First-principles data

Calculations on Rh2B3 (P63/mmc) with MACE-MPA-0 (machine-learned potential) (remark: doubtful: it relaxed to a cell whose proportions differ from the given one's by over 8%) yield a volume of 10 Å³ per atom.

Calculations on Gd2CrO6 (I-42m) with PBEsol+SOC yield a largest spin moment on one atom of 6.739 μB and a largest orbital moment on one atom, in size of 0.017 μB.

Calculations on HgCl2 (Pnma) (biaxially strained by +1.5% in the (100) plane) with GW (G₀W₀@PBE) yield a theoretical smallest direct gap of 5.223 eV. Measurements on unstrained HgCl2 (Pnma) find a band gap of 4.4 eV.

Calculations on Fe12Co3Ni (Pm-3m) with GGA-PBEsol yield a net moment of 2.2 μB per atom.

Calculations on Ga3AlN3P (Imm2) (Cm order with 42% unlike pairs) with HSE12 (remark: doubtful: it includes the strain energy of another functional's geometry) yield an energy relative to the R3m order of 25.36 meV/atom.

With GW (G₀W₀@HSE06), we obtain for BaSrCa4O6 (C2/m) a theoretical smallest direct gap of 5.362 eV.

Calculations on HoMn2 (Fd-3m) with GGA-PBEsol (remark: doubtful) yield a largest spin moment on one atom of 3.720 μB.

With HSE06 hybrid DFT, we obtain for Sr2PbO4 (I4/mmm) (in the unit cell of Sr2SnO4) a theoretical band gap of 2.7 eV. In the lab, Sr2PbO4 (Pbam) shows an optical gap of 1.75 eV (roughly, at room temperature, by diffuse reflectance, on a powder).

With rVV10, we obtain for NaLiTa2S4 (P-3m1) a bulk modulus of 84 GPa.

With G0W0+BSE, we obtain for HfSiO4 (F-43m) (+2.4% uniaxial strain along [110]) a binding energy of the lowest direct exciton of 1.256 eV and a refractive index at 589 nm with excitons of 1.584.

Calculations on AlBN2 (Pmm2) (at 4 GPa) with DFT-LDA yield a hole mass (harmonic mean over directions) of 1.191 m_e.

Calculations on Zr4NiPd3Sb4 (Fmm2) with rev-vdW-DF2 yield a volume of 22 Å³ per atom.

With HSE06+D3, we obtain for C3H12GaN (R3m) (6 GPa) (remark: doubtful) a mean electron mass of 1.61 electron masses.

Calculations on CsS3I (R3m) with GGA-PBEsol (remark: doubtful) yield a volume of 36 Å³ per atom.

Calculations on Ga2Te2ClBr (P1) (atomic ordering with P1 symmetry) with r2SCANh (remark: doubtful: it includes the strain energy of another functional's geometry) yield an energy relative to the Cm order of 0.259 meV/atom.

Calculations on Al2B2N3As (P3m1) with r2SCAN+rVV10 yield a volume of 13 Å³ per atom.

Calculations on NbAs2 (C2/m) (started as C2/m) with r2SCAN meta-GGA yield a shortest distance from Nb to another atom of 2.670 Å.

Calculations on TlNiAlF6 (P312) (+1.2% biaxial strain in the (0001) plane) with GW (G₀W₀@r2SCAN) (remark: doubtful: the step to a band edge, which was taken from another method's bands, may not hold here) yield a theoretical band gap of 7.7 eV.

Calculations on NbF5 (P4/n) with HSE06+D3 yield a theoretical smallest direct gap of 7.228 eV.

Calculations on Mg6Pd8PbAs (P2/m) with r2SCAN meta-GGA yield a density of 8.210 g/cm³, a mean distance to the nearest neighbour of 2.692 Å, a lattice constant a of 7.854 Å, a lattice constant b of 4.467 Å, a lattice constant c of 7.874 Å and a β of the conventional cell of 110.5 °.

Calculations on Cu3CS4 (I-42m) (ε_[001] = -0.5%, uniaxial) with HSE06 hybrid DFT yield a theoretical band gap of 0.0 eV.

With MN12-SX, we obtain for K2CdZnF6 (Fm-3m) a theoretical band gap of 5.4 eV.

Calculations on antiperovskite Mn4N with r2SCAN meta-GGA yield a bulk modulus of 113 GPa.

With SevenNet-l3i5 (machine-learned potential), we obtain for Mo6C5 (C2/m) (in the unit cell of Nb6C5) a bulk modulus of 138 GPa.

Calculations on CoNi4Al5 (P3m1) (8 GPa) with GGA-PBEsol yield a lattice constant a of 2.659 Å, a lattice constant c of 19.38 Å, a density of 5.999 g/cm³, a mean distance to the nearest neighbour of 2.389 Å, a shortest distance from Ni to its first shell of neighbours of 2.372 Å and a longest distance from Ni to its first shell of neighbours of 2.659 Å.

Calculations on Mg2Zn3S2Se3 (Imm2) with PET-OMat-S (machine-learned potential) yield a shear modulus (Hill average) of 22.93 GPa, a Young's modulus (Hill average) of 60.40 GPa, a Poisson's ratio (Hill average) of 0.317, a longitudinal speed of sound in a polycrystal of 4.703 km/s, a transverse speed of sound in a polycrystal of 2.434 km/s and an elastic Debye temperature of 283.6 K.

Calculations on Sc2TiN3 (Cmcm) with TM (remark: doubtful: it includes the strain energy of another functional's geometry) yield an energy of formation of -1.9 eV per atom.

Calculations on TlInSe (C2/m) (biaxially strained by +0.5% in the (001) plane) with r2SCAN meta-GGA yield a longest distance from Tl to its first shell of neighbours of 3.460 Å.

Calculations on Nb3MoSe2Te6 (P3m1) with rev-vdW-DF2 yield an energy of formation of -0.5 eV per atom.

With MS-PBEl, we obtain for Hf3NbCN3 (Amm2) (-1.5% biaxial strain in the (001) plane) a density of states within about 0.2 eV of the Fermi level of 0.281 states/eV per atom.

With r2SCAN meta-GGA, we obtain for IrCu2Al4 (Cmmm) a lattice constant a of 6.084 Å, a lattice constant b of 8.087 Å, a lattice constant c of 4.078 Å, a density of 7.073 g/cm³, a mean distance to the nearest neighbour of 2.527 Å and a shortest distance from Cu to its first shell of neighbours of 2.524 Å.

With GAM, we obtain for Ta5Ru (Cmmm) (+3% shear, axes [010] and [100]) a density of states within about 0.2 eV of the Fermi level of 0.833 states/eV per atom, an energy relative to the unstrained cell of 5.836 meV/atom and a shear stress of 3.523 GPa.